DFT results

We ran DFT-PBEsol on Al₃IrTi₂ in Cmmm and found that its average DOS within approximately ±0.2 eV of the Fermi level is 0.660 states/eV per atom.
We ran hybrid DFT (HSE06) on AgLuS₂ in I4₁md (at p = 1.5 GPa) and found that its calculated minimum direct band gap is 3.227 eV and its mh* (harmonic average over directions) is 0.507 m_e.
When BaP₂O₄H₄ in Ccce is calculated with r2SCAN+D3(BJ), the CBM effective mass is 0.72 m_e.
When dizirconium silicide in I4/mcm is calculated with v2-sregTM, the average DOS within approximately ±0.2 eV of the Fermi level is 0.509 states/eV per atom.
We ran PET-OMat-S (machine-learned potential) on ZrSrSeO₆ in P312 and found that its VRH shear modulus G is 43.69 GPa, its isotropic Young's modulus in the Voigt–Reuss–Hill (VRH) scheme is 112.8 GPa, its elastic stiffness constant C11 is 209.6 GPa, its elastic stiffness constant C12 is 103.8 GPa, its elastic stiffness constant C13 is 43.16 GPa and its elastic stiffness constant C33 is 97.76 GPa.
When Cu₇Fe in I4/mmm is calculated with EAM (force field), the incompressibility is 135 GPa.
When CSi₅ in R32 ((0001) biaxial strain, ε∥ = +1%, ε⊥ = 0) is calculated with N12 (remark: doubtful: the gap is so narrow that the bands may be crossed or inverted), the calculated minimum direct band gap is 0.980 eV.
When GaRhRuMn in R3m (at p = 6 GPa) is calculated with DFT-PBEsol, the volume change is -2.424 %.
We ran CHGNet 0.3.0 (machine-learned potential) on Cr₃Fe₂O₁₂ in P2₁/c (remark: not the ground state) and found that its mean atomic volume is 16 Å³/atom.
When WMoZrO₈ in Cm (at p = 6 GPa) is calculated with hybrid DFT (HSE06), the calculated minimum direct band gap is 4.586 eV.
We ran PET-OMat-S (machine-learned potential) on Fe₃Pt₂CoMn₂ in Amm2 and found that its E_form is -0.1 eV/atom.
In experiments on CrSi2 (P6222), the refractive index is 0.946 (at 163.1 nm, polycrystalline film, synchrotron ellipsometry). When chromium disilicide in Fddd (strained +1.12% in shear between [010] and [100]) is calculated with PBE0-1/3, the absorption edge at α = 10 μm⁻¹ is 2.436 eV, the 589 nm reflectivity is 44.84 %, the refractive index at a wavelength of 589 nm is 5.053, the imaginary part of the refractive index at 589 nm is 0.014, the refractive index at a wavelength of 193 nm is 4.464 and the imaginary part of the refractive index at 193 nm is 2.805.
When GaRe₂Ta in P4/mmm is calculated with DFT-PBEsol, the mean atomic volume is 15 Å³/atom.
When GaAlSSe₂ in P4₃ is calculated with SG4, the CBM effective mass is 0.26 m_e.
We ran vdW-DF-cx on MnIn12 in Im-3 and found that its net magnetic moment μ is 0.3 Bohr magnetons per atom.
When Sc6UO12 in R-3 is calculated with DFT-PBEsol, the calculated minimum direct band gap is 2.180 eV.
When InIr₂B in Cmcm ([010] axis strained uniaxially by +0.5%) is calculated with DFT-PBEsol, the mean atomic volume is 14 Å³/atom.
As measured, unstrained Sb2Se2Te (hexagonal, R-3m) has a = 4.12, c = 29.5 Å (single crystal, approximate, end of single-phase solid solution range). We ran HSE06+D3 on Sb₂Se₂Te in R3̄m ([0001] axis strained uniaxially by -1%) and found that its cell parameter a is 4.095 Å, its unit-cell edge length c is 29.40 Å, its crystal density is 6.172 g/cc, its mean distance to the closest neighbouring atom is 2.857 Å, its shortest center-to-vertex distance in the Te coordination polyhedron is 3.124 Å and its longest Te–neighbour distance in the first coordination sphere is 3.124 Å.
We ran vdW-DF2 on W₃SnS₇Te in P3m1 (remark: doubtful: the gap is so narrow that the bands may be crossed or inverted) and found that its calculated bandgap is 0.1 eV.
When BiAu in P6₃/mmc is calculated with optB88-vdW, the calculated bandgap is 0.0 eV.
Experiment gives Sb2S2Se (alloy, Pnma) a band gap of 1.42 eV (film, optical transmission). We ran DFT-PBEsol on Sb₂S₂Se in Pnnm and found that its calculated bandgap is 0.0 eV.
We ran PET-MAD-S 1.6 (machine-learned potential) on Zn₂CuCaSe₄ in I4̄2m and found that its mean atomic volume is 25 Å³/atom.
When Ni₇Nb in P6̄m2 is calculated with AM05 (remark: doubtful: it includes the strain energy of another functional's geometry), the E_form is -0.1 eV/atom.
When Ga₃NiLa in I4mm is calculated with mBEEF, the average DOS within approximately ±0.2 eV of the Fermi level is 0.478 states/eV per atom.
We ran DFT-PBEsol on ordered ZnP₀.₅Sb₁.₅ in Cmc2₁ and found that its average DOS within approximately ±0.4 eV of the Fermi level is 0.230 states/eV per atom.
We ran MACE-MPA-0 (machine-learned potential) on Ta₂LaNaO₆ in Fm3̄m and found that its mean atomic volume is 13 Å³/atom.
We ran DFT-PBEsol on cadmium aluminate in R3m and found that its lowest optical phonon frequency at Γ (imaginary shown as negative) is 42.92 cm⁻¹, its orientationally averaged electronic relative permittivity εr,∞ is 3.806, its directionally averaged long-wavelength refractive index is 1.951 and its birefringence (ne − no) is 0.039.
We ran DFT-PBEsol on CrCo₂CuO₄ in C2/m ((001)-plane biaxial strain: +2.4%) (remark: doubtful) and found that its elastic strain energy is 12.34 meV atom⁻¹.
When In₂MgSiN₄ in I4̄2m is calculated with mBJ, the CBM effective mass is 0.26 m_e.
When Ca₂GeS₄ in P2₁/m ([001] axis strained uniaxially by -1.2%) is calculated with SCAN+rVV10, the calculated bandgap is 2.6 eV.
When AlSe₂ in P1 is calculated with DFT-PBEsol (remark: doubtful: this method may have relaxed the cell to another structure than the given one), the VRH shear modulus G is 18.90 GPa and the isotropic Young's modulus in the Voigt–Reuss–Hill (VRH) scheme is 46.43 GPa.
When ordered Cd₀.₆₂₅Hg₀.₃₇₅S in P3m1 is calculated with DFT-PBEsol, the calculated bandgap is 0.2 eV.